GGA-PBE run on SnSiS4 (I-4) finished: hole mass (harmonic mean over directions) = 0.803 m_e
SevenNet-l3i5 (machine-learned potential) run on rhombohedral Bi (R-3m), at 3 gigapascals finished: lowest optical phonon at the zone centre (negative if imaginary) = 62.35 cm⁻¹
GGA-PBE run on cubic double perovskite Sr₂CrReO₆, (111) in-plane biaxial strain of -1.5% (remark: doubtful) finished: lattice constant a = 7.826 Å, density = 7.064 g/cm³, mean distance to the nearest neighbour = 2.109 Å, shortest distance from O to its first shell of neighbours = 1.949 Å, longest distance from O to its first shell of neighbours = 1.964 Å, strain normal to the (111) plane = 1.268 %; vs observed: unstrained Sr2CrReO6 (Fm-3m): a = 7.815 Å (powder, X-ray diffraction)
GGA-PBEsol run on ordered GaSe₀.₇₅S₀.₂₅, sheet, under an in-plane biaxial strain of +0.5% finished: electron effective mass = 0.19 electron masses
PW91 run on InNiO₃ (P6₃/mmc) finished: formation energy = -1.17 eV per atom
GW (G0W0 from PBE) run on cubic HfO₂ finished: theoretical smallest direct gap = 5.372 eV; vs observed: HfO2 (monoclinic, P21/c): smallest direct gap 5.61 eV (powder, 300 K, diffuse reflectance)
HSE run on CdHgZn₂S₄ (P3m1) finished: theoretical band gap = 1.73 eV
GGA-PBE run on RhNiAl₂ (P4/mmm) finished: volume = 12.9 Å³ per atom